r2SCAN meta-GGA predicts that the (100) surface of CsK2AsO4 (I-42m) (12.7 Å film) has an IP of 5.4 eV. r2SCAN+rVV10 predicts that an atomically thin sheet of Sb6SeTe8 (No. 12) (1L) has an IP of 5.1 eV. r2SCAN+D3(BJ)-ATM predicts that the (100) surface plane of ordered Cd0.4Hg0.4Zn0.2Te (No. 119) (t_film = 4.5 Å) has an IP of 5.3 eV. r2SCAN meta-GGA predicts that the (11-20) surface of CdHgSeTe (R3m) (8.9 Å film) has an IP of 5.5 eV. DFT-LDA gives the (010) surface plane of Rb2P2MnS6 (No. 14) (t_film = 6.1 Å) an IP of 4.1 eV. Experiment gives SnS (Pnma) an ionisation energy of 4.71 eV (single crystal, 300 K, XPS). GGA-PBEsol predicts that the (001) surface plane of SnS (No. 129) (t_film = 17.2 Å) has an IP of 4.3 eV. rSCAN gives the (010) surface plane of BeZnTe2 (No. 33) (t_film = 4.1 Å) an IP of 6.1 eV. DFT-LDA predicts that an atomically thin sheet of Pt3S2Te3Se (remark: doubtful) has an IP of 5.2 eV. rVV10 gives an atomically thin sheet of ZrSSe (No. 10) (number of layers: 2) an IP of 6.0 eV. As measured, CsPbBr3 (Pnma) has an ionisation energy of 5.8 eV (film). HISS+SOC gives the (100) surface plane of CsPbBr3 (No. 63) (t_film = 6.7 Å) an IP of 5.2 eV. HSE06 hybrid DFT gives the (11-20) surface plane of Al2BPAs2 (No. 156) (t_film = 7.5 Å) an IP of 5.6 eV. HSE12 gives the (10-11) surface plane of rhombohedral V2O3 (t_film = 6.0 Å) (remark: doubtful: this k-mesh is coarse for a metal) an IP of 5.7 eV.